MoSSe [P-3m1] (-4.5% biaxial strain in the (0001) plane) was studied in PBE+D3(BJ), where its volume equals 17.2 A^3/atom. orthorhombic K2SnBr3I3 [Fmm2] was studied in GGA-PBE, where its volume equals 40.5 A^3/atom. orthorhombic Pb2LaTaO6 [Pmm2] (at a pressure of 1.5 GPa) was studied in MACE-MPA-0 (machine-learned potential), where its volume equals 17.5 A^3/atom. Within PET-MAD-S 1.6 (machine-learned potential), TiWN [P31m] (+1.2% biaxial strain in the (0001) plane) is found to have a volume of 12.2 A^3/atom. Within PET-OMat-S+D3(BJ) (machine-learned potential), AuCuGa2O4 [P-6m2] (at 9 GPa) is found to have a volume of 11.1 A^3/atom. Within WC, tetragonal zinc monoselenide [P42/mnm] is found to have a volume of 24.3 A^3/atom. Experimentally, ZnSe (F-43m) has a volume of 22.55 Å³/atom (diffraction). trigonal TiNb2N3 [P-3m1] was studied in GGA-PBEsol, where its volume equals 10.1 A^3/atom. Within r²SCAN, WCrO6 [P4/mmm] (-3% biaxial strain in the (001) plane) is found to have a volume of 12.1 A^3/atom. Fe2PtNi9 [P4/mmm] was studied in LDA, where its volume equals 10.6 A^3/atom. Within PET-OMat-S+D3(BJ) (machine-learned potential), monoclinic SnSSe [C2/m] (under uniaxial strain of +1% in the [010] direction) is found to have a volume of 24.4 A^3/atom. Within EAM (force field), rhombohedral PdAu [R-3m] is found to have a volume of 15.8 A^3/atom. Within LDA, orthorhombic Ga3AlP4 [Amm2] is found to have a volume of 20.1 A^3/atom.